Stillinger-Weber (force field) run on ordered Hg0.5Zn0.5Se [P3m1] finished: volume = 25.3 Å³/atom
DFT-LDA run on PbSb2Si [R3m] finished: formation energy = 0.26 eV/atom
DFT-LDA run on sodium bismuthate(V) [R-3], in the unit cell of NaNbO3 (remark: doubtful) finished: hole mass (harmonic mean over directions) = 3.178 m_e
GGA-PBE run on vacancy-ordered double perovskite cesium hexachlorohafnate finished: calculated smallest direct gap = 4.254 eV [experiment: optical gap = 5.6 eV (powder, photoluminescence excitation maximum of the intrinsic 375 nm emission)]